ordered In0.4Al0.6As0.8Sb0.2 (Imm2), constrained to the Ga2Al3As4Sb lattice / WC (remark: doubtful) / hole mass (harmonic mean over directions) 0.185 m_e
SrO2 (I4/mmm), +2% uniaxial strain along [100] / hybrid DFT (HSE06) / lattice constant c 6.659 Å / density 4.697 g/cm³ / mean distance to the nearest neighbour 1.842 Å / shortest distance from Sr to its first shell of neighbours 2.597 Å / longest distance from Sr to its first shell of neighbours 2.625 Å / mean transverse strain -0.561 % [expt.: unstrained SrO2 (CaC2 type, I4/mmm): c = 6.59 Å; unstrained SrO2 (I4/mmm): density = 4.78 g/cm³]
Mo2RhPt (Cmmm) / MACE-MPA-0 (machine-learned potential) / lowest optical phonon at the zone centre (negative if imaginary) 50.56 cm⁻¹
HfO2 (P42/nmc) / PET-OMat-S (machine-learned potential) / volume 11.2 Å³/atom [expt.: HfO2 (P21/c): volume = 11.53 Å³/atom (diffraction)]
InSb3S2Te4 (Pm) / GW (G0W0@HSE06) / calculated band gap 0.73 eV
LaSb2O4Cl (P4/mmm) / N12 (remark: without LO-TO splitting) / highest zone-center phonon 524 cm-1
Cs4IrS4 (C2/m), uniaxial [100] strain of -1.5% / PET-OMat-S+D3(BJ) (machine-learned potential) (remark: not the ground state) / volume 35.1 Å³/atom
V2CrSi6 (C222), biaxial ε_∥ = +3%, (100) plane / AM05 / density of states within about 0.2 eV of the Fermi level 0.637 states/eV per atom